Simulation summary

compound & symmetry & theory & r2SCAN starting-point direct band gap [eV] & experimental value \\
\hline
SrCaSn & Pnma & DFT (r2SCAN) & 0.57 & - \\
thorium oxyselenide & P4/nmm & DFT (r2SCAN) & 1.04 & band gap = 1.65 eV (single crystal, single-crystal optical absorption) \\